Calculated properties

With r²SCAN, we obtain for LiTi2O4 spinel a calculated bandgap of 0.0 eV.
With HSE, we obtain for CoZnGa2 [P4_2/mnm, tetragonal] a calculated bandgap of 0.0 eV.
With HSE, we obtain for InSbTe3 [P2/m] a calculated bandgap of 0.0 eV.
With HSE, we obtain for calcite-type magnesium carbonate a calculated bandgap of 7.2 eV.
With r²SCAN, we obtain for Sc11Cu4Al9 [Cmmm, orthorhombic] a calculated bandgap of 0.0 eV.
With HSE, we obtain for Sc2TiO5 [Cmc21] a calculated bandgap of 5.0 eV.
Calculations on Sc3Zr2N4 [C2/m, monoclinic] with r²SCAN yield a calculated bandgap of 0.0 eV.
With DD-r2SCANH with spin-orbit coupling, we obtain for Ag2CdSiS4 [Pc, monoclinic] a calculated bandgap of 3.0 eV. Experimentally, Ag2CdSiS4 (Pmn21) has a band gap of 2.56 eV (powder, diffuse reflectance).
Calculations on SrCaSn [Pnma] with G0W0 with spin-orbit coupling yield a calculated bandgap of 0.8 eV.
With HSE, we obtain for MgHgSi2P4 [I-4, tetragonal] a calculated bandgap of 2.2 eV.
With HSE, we obtain for In8SiO14 [Pmc2_1, orthorhombic] a calculated bandgap of 2.6 eV.
Calculations on lithium metasilicate [Cmc2_1, orthorhombic] with HSE yield a calculated bandgap of 7.2 eV.